Simulation summary

Compound; Space group; Case; Functional; Remark; Result; observed
Be4ZnSe5; I-4m2; -; PBEsol+U; -; m_e* 0.38 m_e; -
tetragonal La2NiZnC; P4/mmm, #123; -; DFT-HSE06; -; density of electronic states g(E) within roughly 0.4 eV on either side of the Fermi level 0.658 states/eV per atom; -
trigonal Ti2S3Te; P3m1, #156; -; r2SCAN+rVV10; -; density of electronic states g(E) within roughly 0.2 eV on either side of the Fermi level 0.329 states/eV per atom; -
rhombohedral InGa4Sb5; R3m, #160; at 6 gigapascals; DFT-PBEsol; -; lowest ω_opt(Γ) (< 0 if imaginary) 18.88 1/cm; -
orthorhombic Tl2Au2Se3S; Amm2, #38; -; PET-OMat-S (machine-learned potential); without LO-TO splitting; highest phonon wavenumber at q = 0 (without LO–TO splitting) 298 1/cm; -
orthorhombic Pt2CuGa; Pmmm, #47; -; MACE-MPA-0 (machine-learned potential); -; volume per atom 14.3 Å^3/atom; -
trigonal Nb4S5Se3; P3m1, #156; -; HSE06+D3(BJ); -; "density of electronic states g(E) within roughly 0.4 eV on either side of the Fermi level 0.600 states/eV per atom; isotropic shear modulus μ (Hill approximation) 28.31 GPa; Hill Young's modulus E_H 73.73 GPa; elastic constant C11 192.3 GPa; elastic constant C12 67.59 GPa; elastic constant C13 13.12 GPa"; -
Cu4Sn; I4/m; -0.8% biaxial strain in the (001) plane; DFT (LDA); -; density of electronic states g(E) within roughly 0.2 eV on either side of the Fermi level 0.262 states/eV per atom; -
A15 Ti3Ir; Pm-3n, #223; +2.4% biaxial strain parallel to (001); DFT-PBEsol; -; volume per atom 15.4 Å^3/atom; unstrained Ti3Ir (Pm-3n): volume 15.64 Å³/atom (diffraction)
tetragonal Sc2MnAuC; P4/mmm, #123; at 4 gigapascals; r2SCAN+rVV10; not the ground state; "density of electronic states g(E) within roughly 0.2 eV on either side of the Fermi level 0.425 states/eV per atom; spin polarization near the Fermi level 12.26 %; maximum local spin moment 3.145 μ_B"; -
trigonal Ti5NbAl2C4; P3m1, #156; -; DFT-PBEsol; -; heat of formation -0.82 eV per atom; -
orthorhombic Sc2ZrPdCu2Al3; Amm2, #38; -; DFT-HSE06; doubtful: it relaxed to a cell whose proportions differ from the given one's by over 8%; volume per atom 17.1 Å^3/atom; -
rhombohedral AuSn2; R-3m, #166; sheared by +2.25% between the [11-20] and [0001] axes; DFT-r2SCAN; -; calculated E_gap 0.00 eV; unstrained AuSn2 (Pbca): band gap 0 eV (a metal, no gap)
tetragonal CaFe2S4; I4/m, #87; -; GW (G₀W₀@r2SCAN); -; calculated smallest valence-to-conduction band gap at the same k-point 2.795 eV; -
orthorhombic MgSO4; Cmcm, #63; at 2.5 gigapascals; DFT-r2SCAN; -; "isotropic shear modulus μ (Hill approximation) 63.29 GPa; Hill Young's modulus E_H 154.6 GPa; ν_VRH 0.221; polycrystalline longitudinal sound velocity 7.489 km s⁻¹; speed of sound (shear waves, polycrystal) 4.481 km s⁻¹"; -
tetragonal CdHg3Te4; I-42m, #121; cell parameters taken from MgHg3Te4; DFT-HSE06; -; calculated E_gap 0.31 eV; -
RbAsCl4; C2; -; DFT-r2SCAN; -; volume per atom 32.8 Å^3/atom; -
Si; C2/m; +2% uniaxial strain along [100], other dimensions held; DFT-PBEsol; -; "energy difference ΔE with respect to the unstrained lattice 3.507 meV atom⁻¹; σ (uniaxial, tension positive) 2.749 GPa"; -
orthorhombic InSbS3; Cmc21, #36; -; PET-OMat-S+D3(BJ) (machine-learned potential); -; heat of formation -0.49 eV per atom; -
monoclinic CsRb2Ir3S6; Cm, #8; (001)-plane biaxial strain: +2%, cell clamped out of plane; DFT-HSE06; without LO-TO splitting; highest phonon wavenumber at q = 0 (without LO–TO splitting) 359 1/cm; -
rhombohedral BaNiSn2; R-3m, #166; -; MACE-MPA-0 (machine-learned potential); without LO-TO splitting; highest phonon wavenumber at q = 0 (without LO–TO splitting) 140 1/cm; -
hexagonal Ta2RhAl3; P63/mmc, #194; -; HSEsol+SOC; -; density of electronic states g(E) within roughly 0.4 eV on either side of the Fermi level 0.415 states/eV per atom; -
tetragonal TaAgZn2; P4mm, #99; -; DFT (LDA); -; volume per atom 14.9 Å^3/atom; -
TaV2C2; R-3m; -; MACE-MPA-0 (machine-learned potential); -; "isotropic shear modulus μ (Hill approximation) 126.3 GPa; Hill Young's modulus E_H 325.1 GPa; elastic constant C11 451.5 GPa; elastic constant C12 127.3 GPa; elastic constant C13 166.3 GPa; elastic constant C33 470.9 GPa"; -
orthorhombic CdZnS2; Pmn21, #31; cell parameters taken from HgZnS2; SevenNet-l3i5 (machine-learned potential); without LO-TO splitting; highest phonon wavenumber at q = 0 (without LO–TO splitting) 290 1/cm; -
monoclinic BaTiO3; P21/m, #11; -; SCAN; doubtful: it includes the strain energy of another functional's geometry; heat of formation -3.40 eV per atom; BaTiO3 (P4mm): formation enthalpy -1659.8 kJ/mol, or -3.4405 eV/atom (298 K)
monoclinic Zn5Ag3Al4; Cm, #8; -; DFT-PBEsol; -; heat of formation -0.02 eV per atom; -
tetragonal Lu10CuAu; I4/mmm, #139; -; DFT-HSE06; -; density of electronic states g(E) within roughly 0.4 eV on either side of the Fermi level 1.009 states/eV per atom; -
orthorhombic Si2GeSn; Fmm2, #42; +1.5% [001] uniaxial strain; DFT-r2SCAN; -; "maximum first-shell bond length around germanium 2.601 angstrom; avg. transverse strain ε_T -0.417 %"; -
cubic LiCu2Si; Fm-3m, #225; at 5 gigapascals; PET-OMAD-S (machine-learned potential); without LO-TO splitting; highest phonon wavenumber at q = 0 (without LO–TO splitting) 466 1/cm; -
orthorhombic TiIr; Cmmm, #65; +0.75% biaxial strain parallel to (001); MACE-MPA-0 (machine-learned potential); -; "energy difference ΔE with respect to the unstrained lattice 2.042 meV atom⁻¹; average of the two in-plane principal stresses (tension taken as positive) 2.921 GPa"; -
rhombohedral LiGaSn2O6; R3, #146; -; DFT-r2SCAN; -; heat of formation -1.96 eV per atom; -